Simulation summary

- Sr2TeS (space group #123): PET-OMAD-S (machine-learned potential) shear modulus (Hill average) 26.29 GPa, Young's modulus (Hill average) 66.07 GPa, highest zone-centre vibration of the computed cell 172.1 cm⁻¹, energy of mixing from SrS and SrTe in the Fm-3m structure 96.16 meV/atom, Poisson's ratio (Hill average) 0.257, longitudinal speed of sound in a polycrystal 4.270 km/s
- SiSn (space group #187): PBEsol shear modulus (Hill average) 37.27 GPa, Young's modulus (Hill average) 93.15 GPa, elastic constant C11 120.1 GPa, elastic constant C12 38.12 GPa, elastic constant C13 25.48 GPa, elastic constant C33 139.5 GPa
- rock salt barium sulfide (space group #225): PBEsol shear modulus (Hill average) 26.01 GPa, Young's modulus (Hill average) 65.80 GPa, elastic constant C11 104.7 GPa, elastic constant C12 17.67 GPa, elastic constant C44 18.19 GPa
- GaAlPSb (space group #25): PET-OMat-S (machine-learned potential) shear modulus (Hill average) 35.83 GPa, Young's modulus (Hill average) 89.37 GPa, Poisson's ratio (Hill average) 0.247, Vickers hardness (empirical estimate) 5.411 GPa, longitudinal speed of sound in a polycrystal 5.096 km/s, transverse speed of sound in a polycrystal 2.954 km/s
- Al2PAs (space group #166): PET-OMat-S (machine-learned potential) shear modulus (Hill average) 48.26 GPa, Young's modulus (Hill average) 124.0 GPa, elastic constant C11 155.4 GPa, elastic constant C12 59.81 GPa, elastic constant C13 69.96 GPa, elastic constant C33 156.1 GPa
- NbZr2TiN4 (space group #123): PET-OMat-S (machine-learned potential) shear modulus (Hill average) 126.8 GPa, Young's modulus (Hill average) 326.4 GPa, elastic constant C11 513.8 GPa, elastic constant C12 129.8 GPa, elastic constant C13 125.1 GPa, elastic constant C33 515.0 GPa
- Pd3Rh (space group #221): PET-OMAD-S (machine-learned potential) shear modulus (Hill average) 71.30 GPa, Young's modulus (Hill average) 192.1 GPa, highest zone-centre vibration of the computed cell 231.1 cm⁻¹, energy of mixing from Pd and Rh in the Fm-3m structure 86.00 meV/atom, Poisson's ratio (Hill average) 0.347, longitudinal speed of sound in a polycrystal 4.981 km/s
- rock salt potassium bromide, at a pressure of 1.5 GPa: PBEsol shear modulus (Hill average) 9.33 GPa, Young's modulus (Hill average) 24.59 GPa, elastic constant C11 54.97 GPa, elastic constant C12 6.37 GPa, elastic constant C44 4.27 GPa; vs measured: KBr (Fm-3m) at ambient pressure: shear modulus 7.85 GPa, Young's modulus 27 GPa, C11 34.5 GPa (293 K), C12 5.8 GPa (adiabatic); KBr (rock-salt, Fm-3m) at ambient pressure: C44 5.1 GPa (single crystal, 293 K)
- Ba3SrF8 (space group #221): PET-OMAD-S (machine-learned potential) shear modulus (Hill average) 24.05 GPa, Young's modulus (Hill average) 63.47 GPa, highest zone-centre vibration of the computed cell 320.3 cm⁻¹, energy of mixing from SrF2 and BaF2 in the Fm-3m structure 10.52 meV/atom, Poisson's ratio (Hill average) 0.320, longitudinal speed of sound in a polycrystal 4.319 km/s
- CoAl (space group R-3m): PBEsol shear modulus (Hill average) 125.8 GPa, Young's modulus (Hill average) 310.4 GPa, elastic constant C11 379.2 GPa, elastic constant C12 112.9 GPa, elastic constant C13 92.25 GPa, elastic constant C33 397.9 GPa; vs measured: CoAl (B2, Pm-3m): Young's modulus 294 GPa
- Zn4Te3Se (space group #215): PET-OMAD-S (machine-learned potential) shear modulus (Hill average) 23.82 GPa, Young's modulus (Hill average) 61.90 GPa, highest zone-centre vibration of the computed cell 190.6 cm⁻¹, energy of mixing from ZnSe and ZnTe in the F-43m structure 15.88 meV/atom, Poisson's ratio (Hill average) 0.300, longitudinal speed of sound in a polycrystal 3.838 km/s
- MgCdTe2 (space group #8): PET-OMAD-S (machine-learned potential) shear modulus (Hill average) 11.90 GPa, Young's modulus (Hill average) 32.28 GPa, highest zone-centre vibration of the computed cell 258.0 cm⁻¹, energy of mixing from CdTe and MgTe in the P63mc structure 4.005 meV/atom, Poisson's ratio (Hill average) 0.356, longitudinal speed of sound in a polycrystal 3.326 km/s
- CdHg3Te4 (space group #215): PBEsol shear modulus (Hill average) 13.84 GPa, Young's modulus (Hill average) 37.38 GPa, highest zone-centre vibration of the computed cell 144.1 cm⁻¹, energy of mixing from CdTe and HgTe in the F-43m structure 3.265 meV/atom, Poisson's ratio (Hill average) 0.351, longitudinal speed of sound in a polycrystal 2.860 km/s
- TaTiAl6 (space group Cmmm): EAM (force field) shear modulus (Hill average) 21.06 GPa, Young's modulus (Hill average) 58.87 GPa, highest zone-centre vibration of the computed cell 302.8 cm⁻¹, Poisson's ratio (Hill average) 0.397, longitudinal speed of sound in a polycrystal 5.059 km/s, transverse speed of sound in a polycrystal 2.088 km/s
- LaPb3 (space group #221), at a pressure of 4 GPa: PET-OMAD-S (machine-learned potential) shear modulus (Hill average) 11.17 GPa, Young's modulus (Hill average) 31.68 GPa, elastic constant C11 67.24 GPa, elastic constant C12 63.41 GPa, elastic constant C44 28.70 GPa, Poisson's ratio (Hill average) 0.418
- half-Heusler MgPtSb: PET-OMAD-S (machine-learned potential) shear modulus (Hill average) 34.70 GPa, Young's modulus (Hill average) 92.81 GPa, elastic constant C11 134.6 GPa, elastic constant C12 75.52 GPa, elastic constant C44 38.65 GPa, Poisson's ratio (Hill average) 0.338
- HfZrN2 (space group #187): PET-OMAD-S (machine-learned potential) shear modulus (Hill average) 149.3 GPa, Young's modulus (Hill average) 369.8 GPa, elastic constant C11 444.8 GPa, elastic constant C12 148.9 GPa, elastic constant C13 119.5 GPa, elastic constant C33 458.1 GPa
- TaWVRu (space group #216): MACE-MPA-0 (machine-learned potential) shear modulus (Hill average) 94.99 GPa, Young's modulus (Hill average) 257.0 GPa, elastic constant C11 426.7 GPa, elastic constant C12 222.6 GPa, elastic constant C44 90.55 GPa, Poisson's ratio (Hill average) 0.353
- HfBe (space group #65): PET-OMAD-S (machine-learned potential) shear modulus (Hill average) 76.42 GPa, Young's modulus (Hill average) 191.2 GPa, highest zone-centre vibration of the computed cell 471.9 cm⁻¹, Poisson's ratio (Hill average) 0.251, longitudinal speed of sound in a polycrystal 4.673 km/s, transverse speed of sound in a polycrystal 2.695 km/s
- α-CsCl (space group Pm-3m): LDA shear modulus (Hill average) 14.27 GPa, Young's modulus (Hill average) 35.98 GPa, elastic constant C11 44.60 GPa, elastic constant C12 15.27 GPa, elastic constant C44 14.02 GPa; vs measured: shear modulus 10 GPa (cubic, polycrystal, 293 K), Young's modulus 25 GPa (cubic, polycrystal, 293 K), C11 36.8 GPa (CsCl structure, 298 K, adiabatic), C12 8.82 GPa (CsCl type, single crystal, 298 K), C44 8 GPa (CsCl structure, single crystal, 298 K, adiabatic, ultrasonic)
- ScInN2 (space group #122): PET-OMAD-S (machine-learned potential) shear modulus (Hill average) 42.69 GPa, Young's modulus (Hill average) 115.9 GPa, elastic constant C11 171.2 GPa, elastic constant C12 116.1 GPa, elastic constant C13 119.8 GPa, elastic constant C33 170.2 GPa
- B1 lithium chloride: PBEsol shear modulus (Hill average) 23.88 GPa, Young's modulus (Hill average) 58.48 GPa, elastic constant C11 64.08 GPa, elastic constant C12 21.02 GPa, elastic constant C44 25.59 GPa, Poisson's ratio (Hill average) 0.224; vs measured: shear modulus 19.26 GPa (rock salt, 295 K, Hill average of measured single-crystal constants, ultrasonic pulse), Young's modulus 47.97 GPa (NaCl structure, polycrystal, 298 K, Voigt-Reuss-Hill average of single-crystal constants, from single-crystal elastic constants), C11 49.4 GPa (rock-salt, single crystal, 298 K), C12 22.6 GPa (300 K), C44 24.95 GPa (single crystal, 300 K), Poisson's ratio 0.217 (rock salt, 300 K, Hill average of measured single-crystal constants, ultrasonic pulse)
- InAlN2 (space group #166), under +2.25% shear between [1-100] and [0001]: PBEsol shear modulus (Hill average) 134.5 GPa, Young's modulus (Hill average) 333.7 GPa, energy relative to the unstrained cell 1.991 meV/atom, shear stress 2.726 GPa, Poisson's ratio (Hill average) 0.241
- InB3P4 (space group #115): PET-OMAD-S (machine-learned potential) shear modulus (Hill average) 73.46 GPa, Young's modulus (Hill average) 184.5 GPa, elastic constant C11 220.8 GPa, elastic constant C12 52.85 GPa, elastic constant C13 90.20 GPa, elastic constant C33 229.7 GPa